First-principles data

At the EAM (force field) level, Ti3Al7 [C2/m] shows a volume of 17 Å^3/atom.
At the DFT (r2SCAN) level, Sr2SnS3 [C2/c] shows a volume of 27 Å^3/atom.
According to r2SCAN+SOC, Nb2V3Mo [R-3m] (-1% biaxial strain in the (0001) plane) has a volume of 15 Å^3/atom.
At the DFT-PBEsol level, SnPb2STe2 [C2/m] (C2/m-type ordering) (remark: doubtful: it relaxed to a cell whose proportions differ from the given one's by over 8%) shows a volume of 30 Å^3/atom.
According to r2SCAN+rVV10, Ta2VSnSe8 [P3m1] (-3% strain applied along the [11-20] axis) has a volume of 23 Å^3/atom.
According to DFT-PBEsol, ordered Mg0.5Hg0.5S [Cm] ((001) in-plane biaxial strain of -2%) has a volume of 24 Å^3/atom.
According to DFT (r2SCAN), GaB4As3PSb [P1] ((100) in-plane biaxial strain of -2%) has a volume of 15 Å^3/atom.
At the hybrid DFT (HSE06) level, Mg4LaGa3 [P4/mmm] shows a volume of 23 Å^3/atom.
At the DFT (r2SCAN) level, HfSnMo2O10 [P-1] shows a volume of 16 Å^3/atom.
According to DFT-PBEsol, Sn2Cu5S7 [C2] ((100) in-plane biaxial strain of +2.4%) has a volume of 20 Å^3/atom. Measurements on unstrained Sn2Cu5S7 (C2) find a volume of 19.59 Å³/atom (293 K, diffraction).
According to r2SCAN+D3(BJ), SnClF3 [Cmcm] (at p = 4 GPa) has a volume of 16 Å^3/atom.
At the DFT (LDA) level, alpha-CF4 [C2/c] (at p = 4 GPa) shows a volume of 9 Å^3/atom. As measured, CF4 (C2/c) at ambient pressure has a volume of 13.32 Å³/atom (diffraction).